First-principles data

GLLB-SC run on Na2H2SbCl (Pm) finished: calculated minimum direct band gap = 1.683 eV
GW (G₀W₀@PBEsol) run on ordered Sn0.25Si0.75 (P-4m2, no. 115) finished: calculated minimum direct band gap = 0.884 eV
PW91 run on MgKHBr2 (Pmmm, no. 47) finished: calculated minimum direct band gap = 4.471 eV
DFT-r2SCAN run on Al2O3 (R-3), +1% uniaxial strain along [0001] finished: calculated minimum direct band gap = 6.728 eV [experimental value: unstrained Al2O3 (α, R-3c): band gap = 8.7 eV (single crystal)]
DFT-HSE06 run on TiOCl2 (P4/mmm, no. 123) finished: calculated minimum direct band gap = 2.601 eV
HSE06@PBE run on BaPbZr2O6 (I4mm) finished: calculated minimum direct band gap = 5.277 eV
DFT (LDA) run on La2MgO4 (I4/mmm, no. 139), shear strain of +0.75% between the [110] and [001] directions finished: calculated minimum direct band gap = 2.455 eV
DFT-HSE06 run on SnZrS2Se2, two-dimensional crystal finished: calculated minimum direct band gap = 1.118 eV
rSCAN run on rock-salt ScN (Fm-3m, no. 225), at 5 GPa finished: calculated minimum direct band gap = 1.239 eV [experimental value: ScN (rock-salt, Fm-3m) at ambient pressure: smallest direct gap = 2.1 eV]
HSE06@PBE run on ordered WSe1.5S0.5 (Cm, no. 8), (100) in-plane biaxial strain of -1.5% finished: calculated minimum direct band gap = 1.732 eV
GFN1-xTB (tight binding) run on h-BN (P63/mmc, no. 194), uniaxially strained by -0.8% along [1-100] finished: calculated minimum direct band gap = 3.373 eV [experimental value: BN (hexagonal (layered), P63/mmc): smallest direct gap = 6.42 eV (film, 300 K, photocurrent excitation spectroscopy)]
DFT-PBE run on ordered Si0.5Sn0.5 (F-43m, no. 216), +2% [111] uniaxial strain, lateral dimensions fixed finished: calculated minimum direct band gap = 0.166 eV
PBEsol+D3(BJ) run on BeBr2 (Ibam, no. 72), uniaxially strained by -1.5% along [001] finished: calculated minimum direct band gap = 5.373 eV
HSE06@PBE run on MgZnTe2 (R3m), -0.5% uniaxial strain along [11-20] finished: calculated minimum direct band gap = 2.163 eV
PBE0@PBE run on WN2 (P63/mmc, no. 194), uniaxially strained by +1.2% along [0001] finished: calculated minimum direct band gap = 2.963 eV
HSE06@PBE run on HgCdMgSe3 (P3m1, no. 156), (11-20) in-plane biaxial strain of -0.8% finished: calculated minimum direct band gap = 1.038 eV
DFT-PBE run on MoSeTe, two-dimensional crystal, -1.5% uniaxial strain along the shortest lattice vector finished: calculated minimum direct band gap = 1.325 eV
DFT-PBEsol run on Al2Zn3Ge3N8 (Cmm2, no. 35), at 7.5 GPa (remark: doubtful: the gap is so narrow that the bands may be crossed or inverted) finished: calculated minimum direct band gap = 0.431 eV
SCAN run on HfO2 (Pca21) finished: calculated minimum direct band gap = 5.063 eV [experimental value: HfO2 (monoclinic, P21/c): smallest direct gap = 5.61 eV (powder, 300 K, diffuse reflectance)]
HSE06@PBE run on InS, sheet, on the lattice of InSe finished: calculated minimum direct band gap = 1.806 eV
HSE06@PBE run on Ru2GeSi (P21), +0.5% biaxial strain in the (001) plane (remark: doubtful: the step to a band edge, which was taken from another method's bands, may not hold here) finished: calculated minimum direct band gap = 0.329 eV [experimental value: unstrained RuSi0.5Ge0.5 (alloy, P213): band gap = 0.2 eV (electrical transport)]
HSE06@PBE run on ordered PbS0.25Se0.75 (Pm, no. 6), at 6 GPa finished: calculated minimum direct band gap = 0.935 eV
HSE06@PBE run on AlGa4InN6 (P3m1, no. 156) finished: calculated minimum direct band gap = 2.001 eV
DFT-PBEsol run on YLaO3 (P3m1, no. 156) finished: calculated minimum direct band gap = 4.341 eV